| formula | symmetry | system | expt. | method | result |
|---|---|---|---|---|---|
| C₁₄H₁₂O₈S₄ | P1̄ | uniaxial strain ε = +1% along [001] | C14H12O8S4 (P-1): a = 6.867, b = 7.878, c = 8.434 Å (single crystal, 100 K, single-crystal X-ray diffraction, on the paper's own axes) | r²SCAN+D3(BJ) | a 6.821 Å; lattice constant b 7.748 Å; cell parameter along the c axis 8.455 Å; ρ 1.718 g cm⁻³; mean nearest-neighbour (NN) spacing 1.249 Å; d_min(S–first shell) 1.736 Å |
| Nb₃Mo₁₃ | Amm2 | -2.4% biaxial strain parallel to (001) | - | r2SCAN meta-GGA | a 8.749 Å; lattice constant b 6.205 Å; cell parameter along the c axis 9.208 Å; ρ 10.14 g cm⁻³; mean nearest-neighbour (NN) spacing 2.672 Å; d_min(Nb–first shell) 2.685 Å |
| C8O4Se2 | Pnnm | - | a = 4.155, b = 8.943, c = 11.601 Å (crystal structure determination, on the paper's own axes) | r²SCAN+D3(BJ) | a 4.035 Å; lattice constant b 8.895 Å; cell parameter along the c axis 11.56 Å; ρ 2.545 g cm⁻³; mean nearest-neighbour (NN) spacing 1.347 Å |
| Li4HF3 | Pm-3m | - | - | HSE06 hybrid DFT | a 4.012 Å; ρ 2.205 g cm⁻³; mean nearest-neighbour (NN) spacing 2.006 Å; d_min(Li–first shell) 2.006 Å; longest Li–X distance (X = first-shell neighbor) 2.006 Å |
| ordered Cd₀.₇₅Zn₀.₂₅S | R3̄m | at 12 GPa | - | r2SCAN meta-GGA | a 3.647 Å; cell parameter along the c axis 36.07 Å; ρ 6.366 g cm⁻³; mean nearest-neighbour (NN) spacing 2.568 Å; d_min(Zn–first shell) 2.488 Å; longest Zn–X distance (X = first-shell neighbor) 2.488 Å |
| LiSc₂OsO₆ | P2₁/c | +0.5% biaxial strain parallel to (001) | - | r2SCAN meta-GGA | a 5.075 Å; lattice constant b 5.363 Å; cell parameter along the c axis 9.077 Å; ρ 6.015 g cm⁻³; mean nearest-neighbour (NN) spacing 1.991 Å; d_min(Li–first shell) 1.970 Å |
| Zr₁₀CrW | P1̄ | - | - | r2SCAN meta-GGA | a 5.788 Å; lattice constant b 6.785 Å; cell parameter along the c axis 7.693 Å; ρ 7.373 g cm⁻³; mean nearest-neighbour (NN) spacing 2.839 Å; d_min(Zr–first shell) 2.715 Å |
| HfSn2S5Se | Cm | at 0.5 GPa | - | r²SCAN+rVV10 | a 13.55 Å; lattice constant b 3.664 Å; cell parameter along the c axis 8.646 Å; ρ 5.235 g cm⁻³; mean nearest-neighbour (NN) spacing 2.561 Å; d_min(Sn–first shell) 2.553 Å |
| A15 Nb₃Ir | - | -1.2% biaxial strain parallel to (111) | unstrained Nb3Ir (A15, Pm-3n): a = 5.139 Å; unstrained Nb3Ir (Pm-3n): density = 11.52 g/cm³ | r2SCAN meta-GGA | a 5.127 Å; ρ 11.61 g cm⁻³; mean nearest-neighbour (NN) spacing 2.634 Å; d_min(Nb–first shell) 2.564 Å; longest Nb–X distance (X = first-shell neighbor) 3.181 Å; strain along the (111) plane normal 1.242 % |
| scheelite-type scandium orthovanadate | - | - | ScVO4 (I41/amd): density = 3600 kg/m³ | HSE06 hybrid DFT | a 4.848 Å; cell parameter along the c axis 10.65 Å; ρ 4.241 g cm⁻³; mean nearest-neighbour (NN) spacing 1.797 Å; d_min(V–first shell) 1.717 Å; longest V–X distance (X = first-shell neighbor) 1.717 Å |
| In₂Al₄As₅Sb | P3m1 | - | - | r2SCAN meta-GGA | a 4.160 Å; cell parameter along the c axis 20.61 Å; ρ 4.484 g cm⁻³; mean nearest-neighbour (NN) spacing 2.510 Å |
| HfTiRh6 | P4/mmm | -1.2% biaxial strain in the (001) plane | - | r2SCAN meta-GGA | a 5.419 Å; cell parameter along the c axis 3.900 Å; ρ 12.23 g cm⁻³; mean nearest-neighbour (NN) spacing 2.680 Å; d_min(Hf–first shell) 2.709 Å; longest Hf–X distance (X = first-shell neighbor) 2.762 Å |
| Cu₂InGa₄ | C2/m | +1.5% biaxial strain parallel to (100) | - | r2SCAN meta-GGA | a 8.145 Å; lattice constant b 5.183 Å; cell parameter along the c axis 6.221 Å; ρ 7.048 g cm⁻³; mean nearest-neighbour (NN) spacing 2.540 Å; d_min(Ga–first shell) 2.479 Å |
| CaSb₂RuO₆ | R3 | - | - | GGA-PBEsol | a 5.767 Å; cell parameter along the c axis 14.58 Å; ρ 5.704 g cm⁻³; mean nearest-neighbour (NN) spacing 2.044 Å; d_min(Ca–first shell) 2.191 Å; longest Ca–X distance (X = first-shell neighbor) 2.399 Å |
| GeSb₆S₁₀ | R3̄m | at 0.5 GPa | - | r²SCAN+rVV10 | a 3.869 Å; cell parameter along the c axis 92.17 Å; ρ 4.685 g cm⁻³; mean nearest-neighbour (NN) spacing 2.687 Å; d_min(Ge–first shell) 2.698 Å; longest Ge–X distance (X = first-shell neighbor) 2.698 Å |
| NbSnS2Se2 | P-3m1 | -0.5% biaxial strain in the (0001) plane | - | r²SCAN+D3(BJ) | a 3.564 Å; cell parameter along the c axis 12.13 Å; ρ 5.400 g cm⁻³; mean nearest-neighbour (NN) spacing 2.578 Å; d_min(Se–first shell) 2.612 Å; longest Se–X distance (X = first-shell neighbor) 2.612 Å |